First-principles data

pyrochlore bismuth tin oxide was studied in M08-SO, where its strong-absorption onset (α = 10 μm⁻¹) equals 7.137 eV, its 589 nm reflectivity equals 11.32 %, its refractive index at 589 nm equals 2.014, its absorption index k at 589 nm equals 0.000, its refractive index at 193 nm equals 2.511 and its absorption index k at 193 nm equals 0.000.
trigonal Fe2Ni3Ge [P-3m1] (P = 3 GPa) was studied in CHGNet 0.3.0 (machine-learned potential), where its average volume per atom equals 11.4 Å^3/atom.
Within MEAM (force field), B2 TiPt is found to have an average volume per atom of 16.1 Å^3/atom. In experiments on it, the volume is 16.26 Å³/atom (diffraction).
Within MACE-MPA-0 (machine-learned potential), rhombohedral BaGa2GeO6 [R-3] (67% unlike-species pairs, R-3 ordering) is found to have an average volume per atom of 14.5 Å^3/atom.
Sc2MnCuSi4 [Amm2] (+2.4% biaxial strain in the (001) plane, other dimensions held) was studied in PBEsol, where its D(E) averaged from about 0.2 eV below to about 0.2 eV above E_F equals 0.494 states/eV per atom, its E(ε) − E(0) equals 17.51 meV atom⁻¹ and its average in-plane stress (tensile positive) equals 7.969 GPa.
Within r2SCAN+D3(BJ), BiSb3As4Te4 [Cm] is found to have an average distance from the Te site to its 4 nearest neighbors of 3.065 angstrom.
rhombohedral SrCa2In4O9 [R32] was studied in r²SCAN (remark: doubtful), where its m_h* (harmonic average over directions) equals 1.903 m_e.
NiAs-type IrSn (biaxially strained by -0.75% in the (11-20) plane) was studied in LDA, where its calculated bandgap energy equals 0.00 eV.
cubic Ba2PtNiS6 [Fm-3m] (P = 1 GPa) was studied in TM, where its D(E) averaged from about 0.2 eV below to about 0.2 eV above E_F equals 1.043 states/eV per atom.
Within SevenNet-0 (machine-learned potential), rhombohedral Sn2Si5C6Ge [R3m] (P = 2.5 GPa) is found to have an average volume per atom of 13.2 Å^3/atom.
cubic SrVO3 [Pm-3m] (+2.25% shear deformation between [110] and [001]) was studied in rMS-RPBEl, where its D(E) averaged from about 0.2 eV below to about 0.2 eV above E_F equals 0.299 states/eV per atom, its spin polarization ratio near the Fermi energy equals 96.45 %, its max. atomic spin moment m_s equals 1.037 Bohr magnetons, its E(ε) − E(0) equals 2.044 meV atom⁻¹ and its shearing stress equals 2.530 GPa.
Within HSE12s, wurtzite zinc telluride [P63mc] ([11-20] axis strained by +2%, remaining dimensions unchanged) is found to have a calculated bandgap energy of 2.20 eV. As measured, ZnTe (P63mc) has a band gap of 2.3 eV (nanostructure, micro-photoluminescence of single nanowires at room temperature).